Compound & Space group & Theory & Lattice constant a [Å] & Lattice constant c [Å] & Density [g/cm³] & Mean distance to the nearest neighbour [Å] & expt. \\
\hline
tetragonal EuBi2O4I & P4/mmm & PBEsol & 3.924 & 9.533 & 8.609 & 2.431 & a = 3.932, c = 9.582 Å (diffraction) \\